First-principles data

cubic barium silicide ((111)-plane biaxial strain: +2%) was studied in HISS, where its average volume per atom equals 25.9 A^3/atom. Experiment gives unstrained BaSi2 (P-3m1) a volume of 25.20 Å³/atom (diffraction). ZrV5O3 (P31m) was studied in r²SCAN, where its average volume per atom equals 11.4 A^3/atom. Sr3V2O8 (R-3m) (-3% biaxial strain in the (10-10) plane) was studied in r²SCAN, where its average volume per atom equals 13.6 A^3/atom. Measurements on unstrained Sr3V2O8 (R-3m) find a volume of 14.10 Å³/atom (diffraction). tetragonal Y2CuGa (P4/mmm) was studied in PBEsol, where its average volume per atom equals 21.1 A^3/atom. Sr3Ga2As4 (C2/c) was studied in PBEsol, where its average volume per atom equals 26.3 A^3/atom. HfZrO4 (P-4m2) was studied in SCAN+rVV10, where its average volume per atom equals 11.0 A^3/atom. Within PET-MAD-S 1.6 (machine-learned potential), cubic NbRuP (F-43m) is found to have an average volume per atom of 17.0 A^3/atom. Within BEEF-vdW, trigonal Hf3ZrS8 (P-3m1) is found to have an average volume per atom of 24.3 A^3/atom. cubic ZnTlF3 (Pm-3m) was studied in r²SCAN, where its average volume per atom equals 14.0 A^3/atom. Within LDA, hexagonal MoReSi (P-62m) is found to have an average volume per atom of 13.8 A^3/atom. tetragonal Ba2CaScSb2 (P-4m2) was studied in HSE06, where its average volume per atom equals 35.2 A^3/atom. Within r²SCAN, hexagonal HfBC (P63/mmc) is found to have an average volume per atom of 9.4 A^3/atom. Within HSEsol, MnP-type nickel monogermanide (+2% strain applied along the [001] axis) is found to have an average volume per atom of 12.9 A^3/atom. In the lab, unstrained NiGe (Pnma) shows a volume of 13.40 Å³/atom (diffraction). rhombohedral NiPtO3 (R-3) was studied in CHGNet 0.3.0 (machine-learned potential), where its average volume per atom equals 11.0 A^3/atom. tetragonal AZTS (I-42m) was studied in MS0, where its average volume per atom equals 23.1 A^3/atom. Cd7S2Te5 (R3m) was studied in LDA, where its average volume per atom equals 30.8 A^3/atom. RuPtO4 (Cmmm) (at 4 GPa) was studied in r²SCAN, where its average volume per atom equals 10.5 A^3/atom. Within r2SCAN+rVV10, monoclinic MoGaO3 (P21/m) (remark: not the ground state) is found to have an average volume per atom of 12.7 A^3/atom. rhombohedral TiNbC2 (R-3m) was studied in PET-OMat-S (machine-learned potential), where its average volume per atom equals 10.8 A^3/atom. orthorhombic Rb3Au2I (Immm) was studied in r²SCAN, where its average volume per atom equals 45.2 A^3/atom. Within PET-OMAD-S (machine-learned potential), rhombohedral B12AsP (R3m) is found to have an average volume per atom of 8.9 A^3/atom. Within LDA, cubic Mg3ZnSe4 (P-43m) is found to have an average volume per atom of 24.3 A^3/atom. Within r²SCAN, trigonal Zn4SSe3 (P3m1) is found to have an average volume per atom of 21.9 A^3/atom. Within r²SCAN, orthorhombic Pb4Se3Te (Cmmm) is found to have an average volume per atom of 30.8 A^3/atom. Within HSE06, orthorhombic La4Pt4Sb3As (Imm2) is found to have an average volume per atom of 24.5 A^3/atom. Within MACE-MPA-0 (machine-learned potential), Pt2Cu3 (C2/m) is found to have an average volume per atom of 13.6 A^3/atom. SrScIr4 (F-43m) was studied in r²SCAN, where its average volume per atom equals 17.8 A^3/atom. rutile SnO2 (P42/mnm) (+2.4% uniaxial strain along [001]) was studied in mBEEF, where its average volume per atom equals 12.3 A^3/atom. In the lab, unstrained SnO2 (P42/mnm) shows a volume of 11.97 Å³/atom (diffraction). orthorhombic Ga4N2AsSb (Pmm2) was studied in PET-MAD-S 1.6 (machine-learned potential), where its average volume per atom equals 17.9 A^3/atom. Within r²SCAN, orthorhombic ZnGa2SnN4 (Pmm2) is found to have an average volume per atom of 12.5 A^3/atom. Within PBEsol, tetragonal B2PSb (I-42d) is found to have an average volume per atom of 14.3 A^3/atom. Within LDA, cubic Cs2SiCl6 (Fm-3m) is found to have an average volume per atom of 26.3 A^3/atom.